- BaTeO3 (barium tellurite) (P21/m): r²SCANh magnetization M 0.0 μB per atom
- W4NiP (P4/mcc): DFT (r2SCAN) largest atomic magnetic moment 0.31 μ_B, μ_0M_s 0.00 T, Fermi-level spin polarization magnitude 0.0 %, lowest energy among non-FM spin configurations, referenced to FM -5 meV per magnetic atom
- Ba2PtHfO6 (Fm-3m): HSEsol calculated direct band gap 3.63 eV, mass density 9.32 g/cm³, E_hull (compound itself excluded from the hull) -19 meV/atom
- PaNi2B2 (I4/mmm): DFT (r2SCAN) mass density 10.54 g/cm³, E_hull (compound itself excluded from the hull) 103 meV/atom, crystal binding energy relative to isolated atoms 6.06 eV per atom, total density of states (TDOS) at E_F 0.66 per eV per atom
- quadruple perovskite LaCu3Cr4O12: DFT (r2SCAN) V/N 10 Å3/atom
- AcNiAl2 (Cmcm): DFT (r2SCAN) ΔE_f -0.5 eV per atom
- MgB2O4 (magnesium metaborate) (P21/c): PBE0 calculated direct band gap 7.92 eV, mass density 2.76 g/cm³
- Na11Mn8(AsO4)As8 (P2): DFT (r2SCAN) magnetization M 0.0 μB per atom
- C5H2NBrCl4 (P1): r²SCAN+D4 calculated direct band gap 3.33 eV
- CuCoO(AsO4) (C2/c): DFT (r2SCAN) mass density 5.47 g/cm³, E_hull (compound itself excluded from the hull) 69 meV/atom, crystal binding energy relative to isolated atoms 4.33 eV per atom
- MnCrTe2Cl (Pnma): r²SCAN+rVV10 mass density 5.38 g/cm³, crystal binding energy relative to isolated atoms 3.48 eV per atom
- AgBiTe2 (silver bismuth telluride) (P3m1), without spin polarization: r²SCAN+rVV10 calculated band-gap energy 0.8 eV [experimental value: AgBiTe2 (rocksalt (B1), Fm-3m): band gap = 0.3 eV]
- RbK2FeO4 (Fmm2): DFT (r2SCAN) ΔE_f -1.6 eV per atom
- TlZnBr3 (Pm-3m): HSE06 with spin-orbit coupling calculated band-gap energy 1.4 eV
- Fe2O3 (iron(III) oxide) (Pnma): DFT-PBE mass density 3.07 g/cm³, E_hull (compound itself excluded from the hull) 27 meV/atom, crystal binding energy relative to isolated atoms 5.09 eV per atom [experimental value: Fe2O3 (R-3c): cohesive energy = 5.04 eV per atom (heats of formation); Fe2O3 (hematite, R-3c): density = 5.1 g/cm³ (natural mineral)]
- CeIr5 (F-43m): DFT-PBE magnetization M 0.0 μB per atom
- SmRu2 (P6/mmm): DFT-PBE mass density 9.05 g/cm³, E_hull (compound itself excluded from the hull) 202 meV/atom, total density of states (TDOS) at E_F 1.07 per eV per atom
- AgCd (Immm): DFT (r2SCAN) mass density 9.40 g/cm³, E_hull (compound itself excluded from the hull) 77 meV/atom, crystal binding energy relative to isolated atoms 1.96 eV per atom, total density of states (TDOS) at E_F 0.28 per eV per atom
- CrOsCu (P-3m1): DFT-PBE ΔE_f 0.1 eV per atom
- V5Si2O13 (P1): r²SCAN+U (remark: the magnetic order is undecided) largest atomic magnetic moment 1.42 μ_B, μ_0M_s 0.39 T, lowest energy among non-FM spin configurations, referenced to FM 0.0 meV per magnetic atom
- Rb2TaBr4F2 (C2/m): a test of r²SCAN+rVV10's magnetic order (no splitting calculated) average altermagnetic splitting ⟨ΔE⟩ from HSE06 0.000 eV
- TlAgSe (P-62m): r²SCAN+rVV10 V/N 24 Å3/atom [experimental value: TlAgSe (Pnma): volume = 25.11 Å³/atom (diffraction)]
- CuPt3O6 (Cmmm): r²SCAN+rVV10 ΔE_f -0.7 eV per atom
- MnBO3 (Pnma): DFT-PBE magnetization M 0.8 μB per atom